LDA predicts that In2AlSb2As (No. 156) has a bulk modulus of 53 GPa.

GGA-PBE predicts that Zr2TiPdSi4 (No. 6) (-2.4% equibiaxial strain in (001)) has a volume of 16.5 Å³ per atom.

GGA-PBEsol predicts that Rb2PbCdBr6 (No. 123) has a volume of 36.6 Å³ per atom.

GGA-PBE predicts that K2OsCl5Br (No. 107) (-3% equibiaxial strain in (001)) has a density of states within about 0.2 eV of the Fermi level of 0.586 states/eV per atom, a spin polarisation near the Fermi level of -99.94 %, a largest spin moment on one atom of 1.451 μB, an energy relative to the unstrained cell of 3.694 meV/atom and a mean in-plane stress, positive in tension of -0.709 GPa.

GGA-PBEsol gives La2MoN2O2 (No. 187) (pressure: 2.5 GPa) (remark: doubtful) a spin polarisation near the Fermi level of -23.22 %.

LDA gives TaWTe4 (No. 187) a theoretical band gap of 0.00 eV.

GGA-PBEsol predicts that TaGe2 (P6222) (+1.5% uniaxial strain along [0001]) has a volume of 16.0 Å³ per atom. As measured, unstrained TaGe2 (P6222) has a volume of 15.79 Å³/atom (diffraction).

PBE+D3(BJ) gives BiTe (Fm-3m) a density of states within about 0.2 eV of the Fermi level of 0.789 states/eV per atom, a mean Fermi velocity of 12.06 10⁵ m/s and an energy relative to the P-3m1 structure of 116.1 meV/atom.

MACE-MPA-0 (machine-learned potential) gives ordered Sc0.5Ga0.5N (No. 156) a bulk modulus of 105 GPa.

LDA predicts that BaCuF4 (Cmc21) (-1% uniaxial strain along [001]) (remark: doubtful) has a volume of 13.1 Å³ per atom. When unstrained BaCuF4 (Cmc21) is measured, the volume is 14.46 Å³/atom (diffraction).

PET-OMat-S (machine-learned potential) gives MnZn3SeTe3 (No. 38) (remark: without LO-TO splitting) a highest zone-center phonon frequency of 192 cm⁻¹.

HSE06@PBE predicts that rocksalt MgS has a theoretical smallest direct gap of 4.744 eV.

GGA-PBEsol gives Ni2In3 (No. 164) (+1.5% equibiaxial strain in (11-20)) a density of states within about 0.2 eV of the Fermi level of 0.330 states/eV per atom and a mean in-plane stress, positive in tension of 2.717 GPa.

SCAN gives ordered KNaSi0.25Ge0.75As2 (No. 5) (remark: doubtful: the k-points may have missed a band edge, or a crossing of bands) a theoretical band gap of 0.97 eV.

PBE+D3(BJ) predicts that MoVS3Se (No. 156) (-2.4% equibiaxial strain in (0001)) has a lattice constant a of 3.103 Å, a lattice constant c of 12.04 Å, a density of 5.326 g/cm³, a mean distance to the nearest neighbour of 2.375 Å, a shortest distance from Mo to its first shell of neighbours of 2.377 Å and a longest distance from Mo to its first shell of neighbours of 2.509 Å.

GGA-PBE gives YGa2N3 (P-3m1) an elastic constant C13 of 81.64 GPa, an elastic constant C33 of 368.9 GPa, an elastic constant C44 of 73.67 GPa, a Poisson's ratio (Hill average) of 0.320, a longitudinal speed of sound in a polycrystal of 6.443 km/s and a transverse speed of sound in a polycrystal of 3.313 km/s.

GGA-PBE predicts that CuZnSn2O6 (R3) has a lattice constant a of 5.365 Å, a lattice constant c of 14.22 Å, a density of 6.496 g/cm³, a mean distance to the nearest neighbour of 2.061 Å, a shortest distance from Sn to its first shell of neighbours of 2.063 Å and a longest distance from Sn to its first shell of neighbours of 2.160 Å.

MACE-MPA-0 (machine-learned potential) predicts that ordered Ba0.5Sr0.5ZrO3 (No. 38) (+2.4% equibiaxial strain in (100)) has an energy relative to the unstrained cell of 14.36 meV/atom and a mean in-plane stress, positive in tension of 5.721 GPa.

PET-OMat-S (machine-learned potential) gives In6AlN5As2 (No. 160) a volume of 18.4 Å³ per atom.

WC gives BaCd2PAs (No. 99) a mean electron effective mass of 0.21 electron masses.

PET-OMat-S (machine-learned potential) gives ordered MgSn0.75Si0.25N2 (No. 156) a lowest optical phonon at the zone centre (negative if imaginary) of 84.60 cm⁻¹.

WC gives AuScSn2O6 (No. 25) (pressure: 5 GPa) a theoretical smallest direct gap of 0.873 eV.

PET-OMAD-S (machine-learned potential) gives diamond cubic Si a shear modulus (Hill average) of 50.73 GPa, a Young's modulus (Hill average) of 127.6 GPa, an elastic constant C11 of 137.5 GPa, an elastic constant C12 of 63.04 GPa, an elastic constant C44 of 62.43 GPa and a Poisson's ratio (Hill average) of 0.258. Experimentally, Si (Fd-3m) has a shear modulus of 66.5 GPa, a Young's modulus of 170 GPa (single crystal, LSI chip), a C11 of 166 GPa (diamond, single crystal, pure), a C12 of 63.93 GPa (diamond, 298 K, p-type, 410 ohm cm, ultrasound), a C44 of 79.6 GPa (single crystal, 298 K, adiabatic) and a Poisson's ratio of 0.28 (cubic).

AM05 gives W3GeSi5 (No. 8) a density of states within about 0.2 eV of the Fermi level of 0.100 states/eV per atom.